Simulation summary

AuSbSn2 (space group P-3m1) by r2SCAN+rVV10 (remark: doubtful: it includes the strain energy of another functional's geometry) => formation energy 0.0 eV atom⁻¹
Ca<sub>3</sub>MnGe<sub>2</sub>O<sub>8</sub> (space group #15) by PBE+U => formation energy -2.7 eV atom⁻¹
Ca<sub>2</sub>Ag<sub>2</sub>CTe (space group #187) by GGA-PBEsol => formation energy 0.1 eV atom⁻¹
WC<sub>2</sub> (space group #180) by AM05 => V/N 9 Å3/atom
La<sub>3</sub>FeAl<sub>2</sub>O<sub>9</sub> (space group #123), P = 8 GPa by LDA => density of states within about 0.4 eV of the Fermi energy 0.178 states/eV per atom, spin polarisation near the Fermi level -58.12 %
tungsten disulphide (space group #205), P = 3 GPa by rev-vdW-DF2 => V/N 17 Å3/atom; vs experimental value: WS2 (R3m) at ambient pressure: volume = 17.74 Å³/atom (diffraction)
TiMoRu<sub>2</sub> (space group #123), uniaxial [001] strain of +2% by AM05 => density of states within about 0.2 eV of the Fermi energy 0.770 states/eV per atom, Fermi velocity averaged over the Fermi surface 4.409 10⁵ m/s
Sn<sub>2</sub>CGe (space group #156) by PET-OMAD-S (machine-learned potential) => lowest zone-center optical phonon frequency (negative if imaginary) 57.52 cm⁻¹
MnFe<sub>2</sub>Ge<sub>2</sub> (space group #57) by GGA-PBE => net spin moment 1.1 μB per atom
silver lead pyrophosphate (space group #2), uniaxial [100] strain of -1% by GGA-PBEsol => V/N 14 Å3/atom; vs experimental value: unstrained Ag2PbP2O7 (P-1): volume = 14.17 Å³/atom (diffraction)
ScInGa<sub>2</sub>O<sub>6</sub> (space group #146), P = 6 GPa by GGA-PBEsol => cell length a 5.181 Å, c-axis lattice parameter 13.56 Å, mass per unit volume 6.245 g/cm3, mean nearest-neighbour (NN) spacing 1.953 Å, minimum distance from O to its nearest neighbors 1.923 Å, d<sub>max</sub> from O to its first coordination shell 2.243 Å
Sn3SiO8 (space group Pmm2) by HSEsol => computed band-gap energy 3.0 eV
KTaO3 (space group Pm-3m), -3% biaxial strain in the (001) plane by GGA-PBEsol => E<sub>strained</sub> − E<sub>unstrained</sub> 39.94 meV per atom, direction-averaged in-plane stress σ<sub>ip</sub> (positive for tension) -18.09 GPa
MnP-type platinum silicide, ε<sub>biax</sub> = -3.6% in the (001) plane, all other strains zero by PET-OMat-S (machine-learned potential) => E<sub>strained</sub> − E<sub>unstrained</sub> 55.38 meV per atom, direction-averaged in-plane stress σ<sub>ip</sub> (positive for tension) -17.36 GPa
Sr2HfTiO6 (space group P4/mmm), +1.5% uniaxial strain along [110] by GGA-PBEsol => V/N 13 Å3/atom
TaNbC<sub>2</sub> (space group #187) by LDA => V/N 11 Å3/atom
CuCd3Zn4O8 (space group Cm) by GGA-PBEsol => mass per unit volume 6.256 g/cm3, mean nearest-neighbour (NN) spacing 2.001 Å, cell length a 11.97 Å, length of lattice vector b 6.650 Å, c-axis lattice parameter 5.272 Å, conventional unit cell angle β 90.62 deg
B2 MgAg by GGA-PBEsol => density of states within about 0.2 eV of the Fermi energy 0.286 states/eV per atom, Fermi velocity averaged over the Fermi surface 12.87 10⁵ m/s, melting temperature 1110 K; vs experimental value: melting point = 1093 K
Ge3Sn (space group P-3m1) by r2SCAN+rVV10 => computed band-gap energy 0.0 eV
zirconium titanate (space group #119) by GW (G₀W₀@PBEsol) => computed lowest direct bandgap 4.355 eV; vs experimental value: ZrTiO4 (alloy, Pbcn): band gap = 3.65 eV (diffuse reflectance at room temperature)
In3PAsSb (space group Cm) by GGA-PBE => polycrystalline shear modulus in the Voigt-Reuss-Hill approximation 24.58 GPa, Young's modulus (Voigt–Reuss–Hill average) 62.76 GPa, VRH Poisson's ratio 0.277, Vickers hardness predicted by an empirical model 3.712 GPa, polycrystalline longitudinal sound velocity 3.922 km/s, S-wave velocity of the polycrystalline material 2.180 km/s
SrFeCO<sub>2</sub> (space group #123), AFM, alternating (100) planes by MS2 => density of states within about 0.4 eV of the Fermi energy 0.335 states/eV per atom, largest local magnetic moment (spin contribution) 2.166 Bohr magnetons
Pb<sub>4</sub>Zn<sub>4</sub>S<sub>3</sub>Te<sub>5</sub> (space group #156) by GGA-PBE (remark: doubtful: it includes the strain energy of another functional's geometry) => formation energy -0.4 eV atom⁻¹
SnSiO<sub>4</sub> (space group #65), under +3.6% shear between [100] and [001] by CHGNet 0.3.0 (machine-learned potential) (remark: without LO-TO splitting) => maximum zone-center phonon frequency (no LO-TO splitting) 808 cm⁻¹